Computed values

Compound, Space group, Case, Theory, Remark, Result, measured
GeIn2Te4, -, "Cl substituting for Te (6-fold site) in a sheet, 25% Cl", WC, doubtful, work function 4.47 eV, -
Bi2Se3O10, "C2/c, No. 15", -, RPBE, -, theoretical widest gap near the Fermi level 2.683 eV; theoretical gap between filled and empty levels 2.683 eV, -
Mg2Zn2Te3Se, "R3m, No. 160", -, DFT (PBEsol), -, density 4.591 g/cm³; mean distance to the nearest neighbour 2.618 Å; lattice constant a 4.326 Å; lattice constant c 42.91 Å; mean distance from Se to its 4 nearest neighbours 2.580 Å; mean distance from Te to its 4 nearest neighbours 2.693 Å, -
YNi2B2C, "I4/mmm, No. 139", "V_{B} (q = 0) defect, 30-atom cell, from the pure elements", r²SCAN+rVV10, doubtful: it includes the strain energy of another functional's geometry, formation energy 2.20 eV, -
Mg3TeSe2, "Cmc21, No. 36", -, HSE06+D3(BJ), -, theoretical band gap 3.40 eV, -
NiCu4, R-3m, -, EAM (force field), without LO-TO splitting, highest zone-center phonon frequency 255 cm⁻¹, -
Bi3SbSe3Te3, -, "I_{Se} defect (next to 3 Bi) in a sheet, 1 in 6", HSE06 hybrid DFT, -, theoretical widest gap near the Fermi level 1.004 eV; theoretical gap between filled and empty levels 0.000 eV, -
GeSiN2O, Cm, "(010) surface, 8.9 Å film", DFT (PBEsol), -, surface energy 1.94 J/m², -
Mo2SSe2Te, "P3m1, No. 156", "V_{Mo} (q = 0) defect (next to 3 Se and 3 Te), under +1.6% of biaxial strain in the (0001) plane, 24-atom cell, from the pure elements", DFT-LDA, doubtful: it includes the strain energy of another functional's geometry, formation energy 3.80 eV, -
Pt2CdSn, "P-6m2, No. 187", "(11-20) slab, 8.3 Å film", DFT (PBE), -, mean distance to the nearest neighbour 2.709 Å; distance between the film's outermost nuclei 6.160 Å; shortest distance between two atoms 2.677 Å, -
Rb2MnS2, Ibam, "Au substituting for Mn, 1 in 6", r²SCAN+rVV10, not the ground state; doubtful: it includes the strain energy of another functional's geometry, substitution energy 2.39 eV, -
halite (NaCl), -, -, PBE+D3(BJ), -, volume 21.6 Å³ per atom, volume = 22.43 Å³/atom (diffraction)
VSSe, "P63mc, No. 186", "two-dimensional crystal, 2 layers", PBE+D3(BJ), -, density of states within about 0.2 eV of the Fermi level 0.819 states/eV per atom, -
δ′-Ti2N, "I41/amd, No. 141", "(110) slab, 4.4 Å film", DFT (PBE), -, surface energy 2.68 J/m², -
BaPbZrSnO6, "Pmm2, No. 25", -, DFT-LDA, -, density 7.763 g/cm³; mean distance to the nearest neighbour 2.173 Å; lattice constant a 5.784 Å; lattice constant b 5.810 Å; lattice constant c 4.141 Å; mean distance from Pb to its 4 nearest neighbours 2.598 Å, -
BiAs, "R3m, No. 160", "(11-20) slab, 16.7 Å film", DFT (PBE), "doubtful: the k-points may have missed a band edge, or a crossing of bands", ionization potential 4.58 eV, -